Compound, Space group, System, Functional, Remark, top zone-centre optical mode [cm^-1], observed
Hf2SnGeO8, Cmmm, +0.5% biaxial strain in the (001) plane, PBEsol, without LO-TO splitting, 772, -
Au5In3Se4, "C2/m, no. 12", -, MACE-MPA-0 (machine-learned potential), without LO-TO splitting, 228, -
ordered InP0.5As0.5, "P-4m2, no. 115", -, GFN1-xTB (tight binding), without LO-TO splitting, 326, -
NbSe2 (niobium(IV) selenide), -, "freestanding sheet, biaxial strain ε∥ = +0.75%", LDA, without LO-TO splitting, 292, -
NbTa2C3, "C2/m, no. 12", -, PET-OMat-S (machine-learned potential), without LO-TO splitting, 654, -
LaBiO3, "Pmm2, no. 25", -, SevenNet-0+D3(BJ) (machine-learned potential), without LO-TO splitting, 472, -
SrCaSn2O6, P4/mmm, -, rigid-ion Morse (force field), without LO-TO splitting, 836, -
hexagonal cadmium(II) telluride, "P63mc, no. 186", -, PET-MAD-S 1.6 (machine-learned potential), without LO-TO splitting, 142, CdTe (F-43m): highest zone-centre phonon 141 cm⁻¹ (Raman scattering)
Ga4TeSe2S, "P3m1, no. 156", -, SevenNet-l3i5+D3(BJ) (machine-learned potential), without LO-TO splitting, 282, -
ReVNb2, "P2/m, no. 10", -1% strain applied along the [010] axis, PBEsol, without LO-TO splitting, 283, -
CrAuZn2, P4/mmm, -, PET-OMat-S (machine-learned potential), not the ground state; without LO-TO splitting, 207, -
ZnRhY2, "P4/mmm, no. 123", "ε_biax = +3% in the (001) plane, all other strains zero", PBE, without LO-TO splitting, 173, -
ordered Hf0.25Zr0.75S2, "Amm2, no. 38", -, SevenNet-0 (machine-learned potential), without LO-TO splitting, 317, -
osbornite (titanium(III) nitride), -, -, BLYP, without LO-TO splitting, 473, -
Ga2La, "P6/mmm, no. 191", at the lattice parameters of LaCu2, PBEsol, without LO-TO splitting, 258, -
PdNi, "Pm-3m, no. 221", -, SevenNet-l3i5 (machine-learned potential), without LO-TO splitting, 224, -
InAlAsBi, "R3m, no. 160", -, PBE+D3(BJ), without LO-TO splitting, 347, -
CdZn2Mg3O6, "P31m, no. 157", -, PBEsol, without LO-TO splitting, 548, -
ordered ZnSe0.5S0.5, "P-4m2, no. 115", "ε_biax = +2% in the (001) plane, all other strains zero", PBEsol, without LO-TO splitting, 268, -
Ca2PH, "P3m1, no. 156", -, vdW-DF-cx, without LO-TO splitting, 892, -
Cr2Mo5WN8, "Cm, no. 8", -, MACE-MPA-0 (machine-learned potential), doubtful; without LO-TO splitting, 662, -
monoclinic hafnium dioxide, -, -, PBEsol, without LO-TO splitting, 756, "highest zone-centre phonon 774 cm⁻¹ (monoclinic, highest Raman-active mode, Raman spectroscopy)"
trigonal elemental selenium, "P3221, no. 154", -, optB88-vdW, without LO-TO splitting, 197, "highest zone-centre phonon 237 cm⁻¹ (trigonal selenium, single crystal, A1, Raman)"
rock-salt germanium carbide, "Fm-3m, no. 225", -, PET-OMat-S (machine-learned potential), without LO-TO splitting, 201, -
GeSe (germanium(II) selenide), -, freestanding sheet, PBE, without LO-TO splitting, 232, -
InAl, Pm-3m, -, MACE-MPA-0 (machine-learned potential), without LO-TO splitting, 148, -
wurtzite indium mononitride, -, applied [0001]–[1-100] shear of +2.4%, GFN1-xTB (tight binding), without LO-TO splitting, 432, "InN (F-43m): highest zone-centre phonon 457 cm⁻¹ (film, Raman scattering)"
BaSnS3, P63/mmc, -, PBE, without LO-TO splitting, 329, -
MoRuGe2Si2, "Amm2, no. 38", -, MACE-MPA-0 (machine-learned potential), without LO-TO splitting, 309, -
ZnPbS2, "P3m1, no. 156", -, PBE, without LO-TO splitting, 290, -
PbGe3, "Cmcm, no. 63", at the lattice parameters of SnGe3, PBE, without LO-TO splitting, 266, -
NaLi2F3, Immm, -, PBE, doubtful; without LO-TO splitting, 431, -